First-principles data

## monoclinic Cu2ZnGeTeS3 [#8], Ni incorporated on the Cu sublattice (Ni(Cu))
the study of a defect (r2SCAN, against HSE06's band edges) results
formation energy of the defect with the Fermi level at mid-gap, under growth conditions that favour it: 0.59 eV

## orthorhombic Ca2CuSi3 (calcium copper silicide) [#69], face: (0 0 1), rich: Ca
r2SCAN results
γ_(001) (most stable termination, Ca-rich limit): 0.50 J m⁻²
work function of the most stable (001) termination in the Ca-rich limit: 2.52 eV

## (2-13) triclinic K8Ag8Bi7ScCl40 surface [#2]
r2SCAN results
surface energy: 0.18 J m⁻²

## rhombohedral Ti3MnCo4 intermetallic [#166]
r2SCAN results
bulk modulus K: 164 GPa

## Ag2CdSnSeS3 [Cm]
HSE06 results
net spin moment: 0.00 μB per atom

## ZnIn2S4 [R3m]
r2SCAN+rVV10 results
elastic shear modulus: 21 GPa
E: 55 GPa

## cubic Ni6CdSb (nickel cadmium antimonide) [#225]
r2SCAN results
average volume per atom: 12.5 Å³/atom

## monoclinic Gd12Nb3SbO28 [#12]
HSE06 results
calculated band gap with SOC: 4.31 eV

## hexagonal TiNiOs intermetallic [#194]
r2SCAN results
lowest formation energy of an A_B + B_A antisite defect pair: 1.40 eV

## tetragonal MgCdSn2P4 (magnesium cadmium tin phosphide) [#82], (110) surface plane
r2SCAN+rVV10 results
remark: about 0.5 eV less on a face of like energy
EA (semi-local DFT): 4.19 eV
ionisation potential from a semi-local functional: 5.54 eV

## rhombohedral Rh4AlSi3 (rhodium aluminum silicide) [#146], (10-11) surface plane
the study of adsorption in HSE06+D4 (starting from r2SCAN's structures) results
ΔE_ads of H (HSE06-D4): -0.20 eV

## tetragonal ZrHg intermetallic [#123]
r2SCAN results
average volume per atom: 21.3 Å³/atom
experiment: volume = 20.65 Å³/atom (diffraction)

## hexagonal LiPd intermetallic [#187], (11-21) surface plane
r2SCAN results
work function φ: 3.32 eV

## CaV2O4 [Fddd]
r2SCAN+U results
OH adsorption free energy: -0.62 eV
overpotential for water oxidation to O₂: 1.56 V
ΔG(OH* → O*): 0.20 eV

## hexagonal Ba3Ga5 intermetallic [#194], (10-14) surface plane
r2SCAN results
surface energy: 0.59 J m⁻²

## orthorhombic La3Pt4Zn7 intermetallic [#71], (001) surface plane
r2SCAN results
surface energy: 1.00 J m⁻²